First-principles data

Q: What does HSE03 give for a neutral gallium vacancy (site 1 of 3) in rhombohedral ordered In0.2Ga0.6Al0.2P [No. 160] (simulation box of 40 atoms) (remark: doubtful: the moment doesn't fit the electron count, so bands are partly filled on this k-mesh)?
A: The calculated widest band gap in the vicinity of the Fermi level is 0.987 eV, the calculated gap between the highest occupied and lowest unoccupied levels is 0.000 eV, the M_tot per cell is 2 μ_B and the maximum spin magnetic moment on a single atom is 0.342 μ_B.

Task: estimate the HSE03 result for Ge7Si5 [P3m1].
Answer: calculated widest band gap in the vicinity of the Fermi level 0.620 eV and calculated gap between the highest occupied and lowest unoccupied levels 0.620 eV

Q: What does HSE06@PBE give for a neutral oxygen vacancy (site 6 of 8) in triclinic ordered Sn0.25Si0.5Ge0.25O2 [No. 1] (simulation box of 24 atoms)?
A: The calculated widest band gap in the vicinity of the Fermi level is 4.837 eV and the calculated gap between the highest occupied and lowest unoccupied levels is 4.837 eV.

Q: What does LDA give for orthorhombic ordered WS1.5Se0.5 [No. 25]?
A: The calculated widest band gap in the vicinity of the Fermi level is 0.781 eV and the calculated gap between the highest occupied and lowest unoccupied levels is 0.781 eV.

Task: estimate the PBEsol result for a neutral cadmium vacancy in trigonal ordered Mg0.125Cd0.375Zn0.5O [No. 156] (simulation box of 32 atoms) (remark: doubtful: the moment doesn't fit the electron count, so bands are partly filled on this k-mesh).
Answer: calculated widest band gap in the vicinity of the Fermi level 0.432 eV and calculated gap between the highest occupied and lowest unoccupied levels 0.000 eV

Task: estimate the AM05 result for rock-salt AgCl [No. 225].
Answer: calculated widest band gap in the vicinity of the Fermi level 0.824 eV and calculated gap between the highest occupied and lowest unoccupied levels 0.824 eV
In the lab, it shows a band gap of 3.0 eV.

Q: What does PBEsol+D3(BJ) give for SnSi4C5 [P3m1]?
A: The calculated widest band gap in the vicinity of the Fermi level is 0.904 eV and the calculated gap between the highest occupied and lowest unoccupied levels is 0.904 eV.

Task: estimate the LDA result for zinc incorporated on the gallium sublattice (site 2 of 2) in monoclinic Ga4ScYN6 [No. 8] (x_Zn = 12.5%).
Answer: calculated widest band gap in the vicinity of the Fermi level 2.399 eV and calculated gap between the highest occupied and lowest unoccupied levels 0.000 eV

Q: What does HSE06@PBE give for orthorhombic ordered Sn0.5Si0.5O2 [No. 20]?
A: The calculated widest band gap in the vicinity of the Fermi level is 4.840 eV and the calculated gap between the highest occupied and lowest unoccupied levels is 4.840 eV.

Q: What does HSEsol give for 4H-ZnS (ε_biaxial = +1.6%, strain plane (0001))?
A: The calculated widest band gap in the vicinity of the Fermi level is 3.221 eV and the calculated gap between the highest occupied and lowest unoccupied levels is 3.221 eV.
As measured, unstrained ZnS (4H, P63mc) has a band gap of 3.85 eV.

Q: What does PBEsol give for a neutral germanium vacancy (5-fold site) in orthorhombic Hf3Ge3N8 [No. 44] (simulation box of 28 atoms)?
A: The calculated widest band gap in the vicinity of the Fermi level is 1.161 eV and the calculated gap between the highest occupied and lowest unoccupied levels is 1.161 eV.

Q: What does mBJ give for rock-salt CaSe?
A: The calculated widest band gap in the vicinity of the Fermi level is 2.895 eV and the calculated gap between the highest occupied and lowest unoccupied levels is 2.895 eV.
In the lab, it shows a band gap of 3.85 eV (NaCl type, single crystal, 2 K, indirect, X conduction band to Gamma valence band).